Calculated properties

| Formula | Space group | Case | Theory | Result | experiment |
|---|---|---|---|---|---|
| TiTaC2 | Fd-3m | - | PBEsol | mass density 10.02 g/cm3; average nearest-neighbour interatomic distance 2.182 Å; unit-cell parameter a 8.753 Å | - |
| fluorite-type PtSn2 | Fm-3m | - | r2SCAN | mass density 10.52 g/cm3; average nearest-neighbour interatomic distance 2.810 Å; unit-cell parameter a 6.488 Å; average of the 4 shortest interatomic distances from the Sn site 2.810 Å | a = 6.439 Å (diffraction) |
| cubic Ge1 Ni4 S8 | F-43m | - | PBE | mass density 4.085 g/cm3; average nearest-neighbour interatomic distance 2.282 Å; unit-cell parameter a 9.715 Å; average of the 9 shortest interatomic distances from the Ni site 2.620 Å | - |
| trigonal Cd1 Mg1 O4 Zn2 | P3m1 | ordering with P3m1 symmetry, 20% of pairs unlike | PBEsol | mass density 5.344 g/cm3; average nearest-neighbour interatomic distance 1.991 Å; unit-cell parameter a 3.312 Å; cell parameter along the c axis 21.69 Å | - |
| monoclinic ordered Al0.5Ga0.5N | C2/m | - | rev-vdW-DF2 | mass density 3.343 g/cm3; average nearest-neighbour interatomic distance 1.815 Å; unit-cell parameter a 15.30 Å; lattice constant b 3.151 Å; cell parameter along the c axis 5.507 Å; β (conventional cell) 111.0 degrees | - |
| hexagonal Cr2 N5 W3 | P-6m2 | - | PBE | mass density 12.56 g/cm3; average nearest-neighbour interatomic distance 2.127 Å; unit-cell parameter a 2.823 Å; cell parameter along the c axis 13.90 Å; average of the 6 shortest interatomic distances from the Cr site 2.091 Å | - |
| hexagonal Cl1 N1 Ti2 | P-6m2 | - | PBE | mass density 4.824 g/cm3; average nearest-neighbour interatomic distance 2.270 Å; unit-cell parameter a 2.994 Å; cell parameter along the c axis 6.438 Å; average of the 6 shortest interatomic distances from the Cl site 2.578 Å | - |
| rhombohedral Ag1 F2 H1 | R-3m | - | PBE | mass density 4.067 g/cm3; average nearest-neighbour interatomic distance 1.491 Å; unit-cell parameter a 3.847 Å; cell parameter along the c axis 14.04 Å; average of the 6 shortest interatomic distances from the Ag site 2.521 Å | - |
| Mn5Ga3Al2 | C2/m | spins alternating (010) planes | PBE | mass density 6.532 g/cm3; average nearest-neighbour interatomic distance 2.662 Å | - |
| orthorhombic Cd1 O4 Si1 Zn1 | Pmma | - | PBE | mass density 5.626 g/cm3; average nearest-neighbour interatomic distance 1.887 Å; unit-cell parameter a 6.029 Å; lattice constant b 3.013 Å; cell parameter along the c axis 8.770 Å; average of the 6 shortest interatomic distances from the Si site 1.883 Å | - |
| tetragonal Pt1 S1 | P4_2/m | - | PBE | mass density 10.81 g/cm3; average nearest-neighbour interatomic distance 2.336 Å; unit-cell parameter a 6.481 Å; cell parameter along the c axis 6.647 Å; average of the 4 shortest interatomic distances from the Pt site 2.351 Å | Pt1 S1 (cooperite, tetragonal, P42/mmc): density = 10.04 g/cm³ |
| HfVTi2O8 | P2 | - | PBEsol | mass density 5.324 g/cm3; average nearest-neighbour interatomic distance 1.920 Å; unit-cell parameter a 5.376 Å; lattice constant b 5.387 Å; cell parameter along the c axis 5.568 Å; β (conventional cell) 118.8 degrees | - |
| tetragonal Au2 Ge1 Mn1 S4 | I-42m | - | PBEsol | mass density 6.446 g/cm3; average nearest-neighbour interatomic distance 2.330 Å; unit-cell parameter a 5.467 Å; cell parameter along the c axis 11.20 Å; average of the 4 shortest interatomic distances from the Mn site 2.377 Å | - |
| orthorhombic ordered GeS0.8Se0.2 | Immm | - | PBE | mass density 4.598 g/cm3; average nearest-neighbour interatomic distance 2.715 Å; unit-cell parameter a 3.873 Å; lattice constant b 5.488 Å; cell parameter along the c axis 19.38 Å; average of the 6 shortest interatomic distances from the Ge site 2.742 Å | - |
| cubic GaP | - | - | r2SCAN | mass density 4.131 g/cm3; average nearest-neighbour interatomic distance 2.360 Å; unit-cell parameter a 5.450 Å; average of the 4 shortest interatomic distances from the Ga site 2.360 Å | density = 4.13 g/cm³ (zincblende, 300 K), a = 5.45 Å (300 K) |
| Mo6RuNi | Pm-3 | -1.5% uniaxial strain along [001] | PBEsol | mass density 10.53 g/cm3; average nearest-neighbour interatomic distance 2.499 Å; shortest center-to-vertex distance in the Mo coordination polyhedron 2.401 Å; largest Mo–ligand distance in the first coordination shell 2.996 Å; mean lateral strain ε_lat 0.386 % | - |
| ScInSiS | P3m1 | - | PBE+D3(BJ) | mass density 3.816 g/cm3; average nearest-neighbour interatomic distance 2.560 Å; unit-cell parameter a 4.367 Å; cell parameter along the c axis 5.794 Å; average of the 4 shortest interatomic distances from the Si site 2.657 Å | - |
| rhombohedral Bi2 O6 Sc1 Ti1 | R3 | - | PBE | mass density 7.591 g/cm3; average nearest-neighbour interatomic distance 2.089 Å; unit-cell parameter a 5.806 Å; cell parameter along the c axis 13.64 Å; average of the 6 shortest interatomic distances from the Ti site 2.052 Å | - |
| rhombohedral Ag2 Nb1 O6 V1 | R3 | - | PBE | mass density 6.246 g/cm3; average nearest-neighbour interatomic distance 1.924 Å; unit-cell parameter a 5.506 Å; cell parameter along the c axis 13.84 Å; average of the 6 shortest interatomic distances from the V site 1.963 Å | - |
| cubic Mo1 Ni1 Se6 Sr2 | Fm-3m | - | PBEsol | mass density 5.770 g/cm3; average nearest-neighbour interatomic distance 2.600 Å; unit-cell parameter a 9.744 Å; average of the 2 shortest interatomic distances from the Se site 2.436 Å | - |
| HfZr2SiO8 | Pmmm | - | PBEsol | mass density 6.207 g/cm3; average nearest-neighbour interatomic distance 1.969 Å; unit-cell parameter a 3.114 Å; lattice constant b 6.606 Å; cell parameter along the c axis 6.724 Å; average of the 8 shortest interatomic distances from the Si site 2.222 Å | - |
| Ca2ZrTiO6 | Pmm2 | - | PBE | mass density 3.788 g/cm3; average nearest-neighbour interatomic distance 2.003 Å; unit-cell parameter a 3.894 Å; lattice constant b 7.743 Å; average of the 12 shortest interatomic distances from the Ca site 2.857 Å | - |
| trigonal C2 Pb1 Si2 Sn1 | P3m1 | - | rev-vdW-DF2 | mass density 6.666 g/cm3; average nearest-neighbour interatomic distance 2.121 Å; unit-cell parameter a 3.156 Å; cell parameter along the c axis 11.73 Å; Pb-site bond distance averaged over the first neighbor shell 2.814 Å | - |
| IrCu | P4/mmm | - | PBEsol | mass density 16.45 g/cm3; average nearest-neighbour interatomic distance 2.625 Å; unit-cell parameter a 2.651 Å; cell parameter along the c axis 3.674 Å; average of the 12 shortest interatomic distances from the Ir site 2.633 Å | - |
| rhombohedral C1 Ge1 Pb2 | R3m | - | PBEsol | mass density 8.424 g/cm3; average nearest-neighbour interatomic distance 2.408 Å; unit-cell parameter a 4.043 Å; cell parameter along the c axis 20.85 Å; Pb-site bond distance averaged over the first neighbor shell 2.386 Å | - |
| rhombohedral Hg1 Pb1 S2 | R3m | - | rev-vdW-DF2 | mass density 6.402 g/cm3; average nearest-neighbour interatomic distance 2.645 Å; unit-cell parameter a 4.247 Å; cell parameter along the c axis 23.51 Å; average of the 4 shortest interatomic distances from the Hg site 2.591 Å | - |
| monoclinic ordered PbGe0.25Sn0.75 | P2 | - | r2SCAN | mass density 7.087 g/cm3; average nearest-neighbour interatomic distance 2.806 Å; unit-cell parameter a 6.618 Å; lattice constant b 6.657 Å; cell parameter along the c axis 6.689 Å; β (conventional cell) 90.35 degrees | - |
| rhombohedral C1 K6 Se1 | R-3m | - | PBEsol | mass density 1.566 g/cm3; average nearest-neighbour interatomic distance 3.048 Å; unit-cell parameter a 5.293 Å; cell parameter along the c axis 42.68 Å; K-site bond distance averaged over the first neighbor shell 3.132 Å | - |
| trigonal Mg6 S5 Se1 | P3m1 | - | PBE | mass density 2.252 g/cm3; average nearest-neighbour interatomic distance 2.474 Å; unit-cell parameter a 4.064 Å; cell parameter along the c axis 19.85 Å; average of the 4 shortest interatomic distances from the Mg site 2.487 Å | - |
| trigonal Al1 B1 N6 Sc4 | P3m1 | - | r2SCAN | mass density 3.350 g/cm3; average nearest-neighbour interatomic distance 1.905 Å; unit-cell parameter a 3.360 Å; cell parameter along the c axis 15.30 Å; average of the 4 shortest interatomic distances from the Sc site 2.063 Å | - |
| rhombohedral ordered CdSe0.5Te0.5 | R3m | - | PBEsol | mass density 5.801 g/cm3; average nearest-neighbour interatomic distance 2.674 Å; unit-cell parameter a 4.437 Å; cell parameter along the c axis 21.73 Å; minimum distance from Cd to any other atom 2.626 Å | - |
| rhombohedral Ga1 Sb1 Se1 Te2 | R3m | - | PBE+D3(BJ) | mass density 6.447 g/cm3; average nearest-neighbour interatomic distance 2.843 Å; unit-cell parameter a 4.051 Å; cell parameter along the c axis 28.57 Å; average of the 6 shortest interatomic distances from the Ga site 2.790 Å | - |